RbFeP2O7 (P21/c): calculated and measured properties

Volume: calculated: r²SCAN+U 13.72 Å³/atom | expt.: 13.55 Å³/atom (293 K, diffraction)